Calculated properties

ordered Zr0.5Ti0.5SnSe4, 2D form, same cell size and shape as ZrTiSn2S8 / HSE06 / calculated smallest valence-to-conduction band gap at the same k-point 0.870 eV
CoPt (Pmma, orthorhombic) / LDA / magnetic moment 1.15 μB/atom [expt.: CoPt (P4/mmm): saturation moment per atom = 1.2 μB (magnetization)]
ordered Sn0.5Ge0.5Se0.5Te0.5, 2D form / LDA / calculated smallest valence-to-conduction band gap at the same k-point 0.720 eV
cubic europium titanate, uniaxially strained by +2% along [110] / PBE (remark: doubtful) / density of states within about 0.2 eV of the Fermi energy 0.787 states/eV per atom / spin polarization near the Fermi level 73.74 %
GdYGe2 (Amm2, orthorhombic), under biaxial strain of -0.5% in the (100) plane / PBEsol / density of states within about 0.2 eV of the Fermi energy 0.576 states/eV per atom / average v_F 3.980 10⁵ m/s / spin polarization near the Fermi level -12.71 % / maximum spin magnetic moment on a single atom 6.999 μ_B / strain energy 0.655 meV atom⁻¹ / mean in-plane stress σ_∥ (positive = tensile) -0.908 GPa
NbSiC2 (P63mc, hexagonal) / PBEsol / formation enthalpy 0.14 eV/atom
Sc4YAl2N7 (R3m), at 16 GPa / PBE / relative change in volume ΔV/V_0 -6.725 %
antimony (R-3m, rhombohedral) / PBE+D3(BJ) / atomic volume 28.7 Å³/atom [expt.: Sb (Pm-3m): volume = 31.55 Å³/atom (diffraction)]
ordered Sn0.2Si0.1Ge0.7C (C2, monoclinic), applied [100]–[001] shear of +0.75% / PBE / average nearest-neighbour interatomic distance 2.001 Å / minimum first-shell coordination distance d_min of Ge 1.998 Å / d_max from Ge to its first coordination shell 2.030 Å
InGaSe2, sheet, +4.8% biaxial strain in its plane / HSE06@PBE / calculated band gap 1.49 eV
TaNbO5 (P2/m) / LDA (remark: doubtful) / directionally averaged hole effective mass (harmonic mean) 5.254 m₀
PbZn4S5 (I-4m2, tetragonal) / PBE / effective mass of electrons 0.72 m₀
TiWCN (R3m, rhombohedral) / PW91 / compression modulus 296 GPa
hafnium silicate (P-3m1, trigonal), at 0.5 GPa / HSE06@PBE / calculated smallest valence-to-conduction band gap at the same k-point 5.450 eV
hafnium ditelluride (P-3m1, trigonal) / PBE+D3(BJ) / cell parameter a 3.883 Å / c 6.559 Å / ρ 8.408 g/cm3 / average nearest-neighbour interatomic distance 2.870 Å [expt.: a = 3.951, c = 6.659 Å (CdI2 type)]
ordered Hf0.6Zr0.4N (Immm, orthorhombic), uniaxially strained by -1.5% along [010] / PBEsol / density of states within about 0.2 eV of the Fermi energy 0.288 states/eV per atom / strain energy 4.803 meV atom⁻¹ / uniaxial stress σ (positive in tension) -9.296 GPa
Sc2ZnSiO6 (P21/c, monoclinic), applied [100]–[010] shear of +0.75% / HSEsol / calculated band gap 6.24 eV
LaSiGeTaO8 (I-4m2), -0.75% biaxial strain in the (100) plane / PBEsol / calculated band gap 3.10 eV
ordered Ge0.2Si0.8C (I-4, tetragonal), uniaxially strained by -2% along [110] / LDA / directionally averaged hole effective mass (harmonic mean) 0.508 m₀ / strain energy 5.347 meV atom⁻¹ / uniaxial stress σ (positive in tension) -8.244 GPa
Cd7S4Se3 (R3m, rhombohedral) / B3LYP / calculated band gap 1.82 eV
marcasite-type RuP2 (Pnnm), +1.5% biaxial strain in the (100) plane / PBEsol / lowest zone-centre optic mode frequency (negative when imaginary) 191.1 cm⁻¹
ordered Mg0.25Zn0.5Hg0.25Se (Pmm2, orthorhombic), under biaxial strain of +1% in the (001) plane / PBE+D3(BJ) (remark: without LO-TO splitting) / maximum zone-center phonon frequency (no LO-TO splitting) 323 cm⁻¹
ScPb2PS6 (Fm-3m, cubic) / PBE / density of states within about 0.2 eV of the Fermi energy 0.451 states/eV per atom
Ta6HfC7 (Immm, orthorhombic) / PET-OMAD-S (machine-learned potential) (remark: without LO-TO splitting) / maximum zone-center phonon frequency (no LO-TO splitting) 670 cm⁻¹